Simulation summary

We ran LDA on a neutral missing oxygen atom (site 2 of 3) in orthorhombic CaMg3O4 in Pmmm (32 atoms per supercell, pure elements as reference) (remark: doubtful: it includes the strain energy of another functional's geometry) and found that its formation enthalpy is 7.04 eV.

We ran mBEEF on In substituting for Al (site 3 of 5) in ZnGa3Al12 in P4/mmm (1 in 24) and found that its electronic density of states near the Fermi level (within about 0.4 eV) is 0.360 states/eV per atom.

We ran r²SCAN+rVV10 on a neutral missing oxygen atom (site 1 of 5) in orthorhombic Y3VO7 in C222_1 (cell size N_atoms = 44) (remark: doubtful) and found that its calculated width of the largest electronic gap close to EF is 1.564 eV.

We ran r2SCAN on the (100) tetragonal Ba2Sc2Sb2P surface in I4/mmm (12.3 Å thick film) and found that its avg. NN distance rNN is 2.832 angstrom, its slab thickness between the outermost nuclei is 10.41 angstrom and its minimum distance between any two atoms is 2.447 angstrom.

When neutral scandium on the iridium site (site 3 of 3) in orthorhombic Sc6Ir5Pt in Cmmm (36 atoms per supercell, pure elements as reference) is calculated with vdW-DF2 (remark: doubtful: it includes the strain energy of another functional's geometry), the formation enthalpy is 3.13 eV.

When tetragonal Mn2FeGeN in I4/mcm is calculated with HSE06, the maximum local spin moment is 2.770 μ_B.

When phosphorus replacing tin (site 1 of 4) in trigonal ordered Si0.5Sn0.5 in P3m1 (1 in every 16 substituted) is calculated with DD-r²SCANH, the calculated HOMO-LUMO gap is 0.000 eV.

We ran rVV10 on TaW3S2Se6 in P-6m2 and found that its electronic density of states near the Fermi level (within about 0.4 eV) is 0.188 states/eV per atom.

When the (010) monoclinic Ag2GaS3 surface in Cc (12.0 Å thick film) is calculated with HSE06, the work function Φ is 6.46 eV.

We ran PBEsol on neutral palladium on the bismuth site (4-fold site) in tetragonal Sr2Pd4GeBi3 in P-4m2 (cell size N_atoms = 30) and found that its electronic density of states near the Fermi level (within about 0.4 eV) is 0.524 states/eV per atom.

When the (110) tetragonal NiB surface in I4_1/amd (5.2 Å thick film) is calculated with HSEsol, the calculated band gap is 0.00 eV. Experimentally, bulk NiB (Cmcm) has a band gap of 0 eV (metallic, no gap).

When the (010) monoclinic GaAl2Sb3 surface in Cc (19.5 Å thick film) is calculated with HSE06, the ionization potential is 5.11 eV.

When orthorhombic AgInS2 is calculated with PBEsol, the volume per atom is 23.9 Å³/atom. When it is measured, the volume is 24.22 Å³/atom (diffraction).

When Ga substituting for Al in Co2AlGe in Fm-3m (1 in 8) is calculated with HSEsol, the electronic density of states near the Fermi level (within about 0.4 eV) is 0.227 states/eV per atom, the spin polarization near the Fermi level is 7.27 %, the total spin magnetic moment of the cell is 13.08 μ_B and the maximum local spin moment is 1.012 μ_B.

When the (110) monoclinic In8Sn3 surface in C2/m (4.3 Å thick film) is calculated with HSE06, the work function Φ is 4.10 eV.

We ran HSE06 on the (100) orthorhombic BeHgZnS3 surface in Imm2 (3.7 Å thick film) and found that its ionization potential is 5.95 eV.

We ran HSE06 on silicon replacing aluminum (site 1 of 3) in rhombohedral ordered In0.625Al0.375As in R3m (1 in every 9 substituted) and found that its calculated width of the largest electronic gap close to EF is 0.314 eV and its calculated HOMO-LUMO gap is 0.000 eV.

When the (110) surface of CaY2Ru in P4/mmm (4.8 Å film) is calculated with PET-MAD-S 1.6 (machine-learned potential), the surface energy is 0.85 J/m2.

When the (001) orthorhombic ordered Sn0.5Ge0.5O2 surface in Pmmm (9.8 Å thick film) is calculated with HSE06, the surface energy is 1.13 J/m2.

We ran r²SCAN+rVV10 on tetragonal CrMnAl2 in P4mm and found that its electronic density of states near the Fermi level (within about 0.2 eV) is 0.357 states/eV per atom and its ⟨vF⟩ is 3.044 10⁵ m/s.

When tetragonal BaMnCoP2 in I-4m2 is calculated with PBEsol, the stiffness matrix element C33 is 118.7 GPa, the stiffness matrix element C44 is 57.77 GPa, the VRH Poisson's ratio is 0.241, the polycrystalline longitudinal elastic wave velocity vl is 5.452 km s⁻¹, the shear sound speed (polycrystalline) is 3.184 km s⁻¹ and the Debye temperature from elastic constants is 406.2 K.

We ran HSE06 on mercury replacing aluminum (site 3 of 6) in trigonal MnCu3Al6 in P3m1 (1 in every 24 substituted) (remark: doubtful) and found that its total spin magnetic moment of the cell is 10.84 μ_B.

We ran BEEF-vdW on NiAuSn4 in P4/mmm (remark: doubtful: it includes the strain energy of another functional's geometry) and found that its enthalpy of formation is -0.07 eV atom⁻¹.

When the (010) monoclinic Cs2BaCd2O4 surface in C2/m (5.9 Å thick film) is calculated with r2SCAN, the ionization potential is 3.72 eV.

We ran PET-OMAD-S (machine-learned potential) on Ti3Si2 in P4/mbm and found that its enthalpy of formation is -0.85 eV atom⁻¹.

When bromine replacing selenium in orthorhombic BaYAgS2Se in Cmcm (1 in every 6 substituted) is calculated with HSE06, the calculated width of the largest electronic gap close to EF is 2.343 eV and the calculated HOMO-LUMO gap is 0.000 eV.

We ran PET-OMat-S (machine-learned potential) on the (100) tetragonal GdZnAsO surface in P4/nmm (5.9 Å thick film) and found that its surface energy is 0.84 J/m2.

When a neutral native aluminum interstitial in trigonal Ba3AlSn2O9 in P-3m1 (30 atoms per supercell, pure elements as reference) is calculated with PBEsol, the formation enthalpy is -2.33 eV.

When neutral antimony on the arsenic site (site 2 of 2) in triclinic Ga3Al4As2Sb5 in P1 (cell size N_atoms = 28) is calculated with r2SCAN, the mean outward displacement of first-shell atoms from the defect site is 0.139 angstrom and the maximum host-atom displacement is 0.172 angstrom.

When Cd substituting for Ga in Sr3Ga3Si2SbO14 in P321 (1 in 6) is calculated with r²SCAN+rVV10, the total spin magnetic moment of the cell is 1 μ_B and the maximum local spin moment is 0.222 μ_B.

We ran PBEsol on antimony replacing selenium (site 2 of 7) in monoclinic GeGa4Se7 in Pc (1 in every 28 substituted) (remark: doubtful: the moment doesn't fit the electron count, so bands are partly filled on this k-mesh) and found that its total spin magnetic moment of the cell is 0.749 μ_B and its maximum local spin moment is 0.143 μ_B.

We ran EAM (force field) on tetragonal Ni8Au in I4/mmm and found that its polycrystalline shear modulus in the Voigt-Reuss-Hill approximation is 70.65 GPa, its Young's modulus (Voigt–Reuss–Hill average) is 186.1 GPa, its stiffness matrix element C11 is 282.9 GPa, its stiffness matrix element C12 is 82.78 GPa, its stiffness matrix element C13 is 142.4 GPa and its stiffness matrix element C33 is 226.0 GPa.